Computed values

TiRuIrIn (space group F-43m) | HSE06 hybrid DFT (remark: doubtful) | theoretical E_gap 0.30 eV
LuCuO2 (space group P63/mmc), at the lattice parameters of YCuO2 | TPSSh | theoretical Eg (direct) 3.528 eV
ZrRhPt (space group P63/mmc) | r2SCAN meta-GGA | atomic volume 16.5 Å3/atom
NaGaO2 (sodium gallate) (space group I-42d), ε_biax = -3% in the (100) plane | r2SCAN meta-GGA | lowest optical-branch frequency at the BZ center (negative for an imaginary mode) 154.3 1/cm | average high-frequency dielectric constant 2.967 | orientationally averaged refractive index in the long-wavelength limit 1.722
Mg3Ca (space group I4/mmm) | optPBE-vdW | theoretical E_gap 0.00 eV
Cu2Ga2SSe3 (space group C2) | r2SCAN meta-GGA | lowest optical-branch frequency at the BZ center (negative for an imaginary mode) 67.07 1/cm
HfGe2 (space group Cmcm), -1.5% biaxial strain in the (010) plane | optB88-vdW | atomic volume 18.3 Å3/atom [expt.: unstrained HfGe2 (Cmcm): volume 18.03 Å³/atom (diffraction)]
MoRu3 (space group P63/mmc) | r2SCAN meta-GGA | electrical resistivity at 300 K 22.6 uOhm cm
HfAuIn (space group F-43m) | PET-MAD-S 1.6 (machine-learned potential) | modulus of rigidity (Hill average) 40.68 GPa | polycrystalline Young's modulus (Hill) 109.4 GPa | elastic stiffness c11 156.9 GPa | elastic stiffness c12 98.11 GPa | elastic stiffness c44 50.53 GPa | Poisson's ratio (Hill) 0.345
KAuS (space group Pnma) | DFT (PBEsol) | formation energy -0.74 eV/atom
NbPd4 (space group I4/m) | DFT-LDA | atomic volume 14.5 Å3/atom
Mg3ZrTi2Pd6 (space group Immm) | HSE06 hybrid DFT | electronic density of states near the Fermi level (within about 0.4 eV) 0.575 states/eV per atom
SrScAgS3 (space group Cmcm) | HSE06 hybrid DFT | formation energy -1.66 eV/atom
Y2CS (space group P63/mmc) | HSE06 hybrid DFT | elastic stiffness c13 50.70 GPa | elastic stiffness c33 240.8 GPa | elastic stiffness c44 72.41 GPa | Poisson's ratio (Hill) 0.215 | vL (polycrystal) 6.691 km s⁻¹ | S-wave velocity of the polycrystalline material 4.031 km s⁻¹
YInCu (space group I4mm) | HSE06 hybrid DFT | lowest optical-branch frequency at the BZ center (negative for an imaginary mode) 105.1 1/cm
LaAg3Ga (space group Cm) | DFT (PBEsol) | a 7.679 Å | lattice parameter b 6.512 Å | cell length c 5.037 Å | mass density 8.590 g/cm^3 | average nearest-neighbor distance 2.683 Å | conventional-cell β 125.2 °
HfSnO4 (space group Cmmm) | SevenNet-0 (machine-learned potential) | atomic volume 12.7 Å3/atom
CrRh2 (space group P63/mmc) | HSE06 hybrid DFT | formation energy 0.25 eV/atom
SrNbSbO6 (space group P312) | r2SCAN meta-GGA | κl,avg (300 K) 5.121 W m-1 K-1 | basal-plane (⊥ c) lattice thermal conductivity at T = 300 K 5.946 W m-1 K-1 | lattice thermal conductivity in the c direction at 300 K 3.471 W m-1 K-1 | isotropic average of the lattice thermal conductivity tensor at 300 K in the absence of isotopic disorder 5.131 W m-1 K-1
MgGa2SiN4 (space group I-42m) | r2SCAN meta-GGA | B0 195 GPa
Na3AlAs2 (space group Ibam) | r2SCAN+D3(BJ)-ATM | average high-frequency dielectric constant 6.428 | orientationally averaged refractive index in the long-wavelength limit 2.535
Cs2GeSeTe (space group P21/m) | HSE06 hybrid DFT | theoretical E_gap 1.28 eV
Rb3SeO4F (space group P-43m) | DFT (PBEsol) | theoretical Eg (direct) 3.998 eV
RbTlI2O6 (space group Pm) | SevenNet-l3i5 (machine-learned potential) (remark: without LO-TO splitting) | highest Γ-point phonon frequency 751 1/cm
NaAgF6 (space group R-3), +2% uniaxial strain along [1-100], other dimensions held | evGW@r2SCAN | theoretical Eg (direct) 6.861 eV
In2Ga5AlP8 (space group P3m1) | DFT-LDA | hole effective mass (harmonic mean over directions) 0.298 m0
Ga2AlSb3 (space group Cm) | r2SCAN+SOC (remark: doubtful: it includes the strain energy of another functional's geometry) | formation energy -0.24 eV/atom
GaSnIO6 (space group P312) | DFT (PBEsol) | hole effective mass (harmonic mean over directions) 0.476 m0 | modulus of rigidity (Hill average) 42.54 GPa | polycrystalline Young's modulus (Hill) 111.7 GPa | elastic stiffness c11 210.2 GPa | elastic stiffness c12 108.7 GPa
Rb2TeBr5Cl (space group I4) | SevenNet-l3i5 (machine-learned potential) | highest Gamma-point phonon wavenumber of the calculated cell 235.8 1/cm | ΔH_mix relative to Rb2TeBr6 (I4/m) and Rb2TeCl6 (I4/m) 1.037 meV/atom
Ba2N2H (space group C2/c) | PET-OMat-S (machine-learned potential) | atomic volume 21.7 Å3/atom
TaNb4Mo (space group Cmmm), -1% uniaxial strain along [100] | DFT (PBEsol) | electronic density of states near the Fermi level (within about 0.2 eV) 1.173 states/eV per atom | strain-induced change in total energy 1.015 meV/atom | tension-positive uniaxial stress -1.842 GPa
BaHgSe2 (space group Amm2), under uniaxial strain of -1% in the [100] direction | r2SCAN meta-GGA | d_max from Se to its first coordination shell 2.648 Å | average transverse strain 0.265 %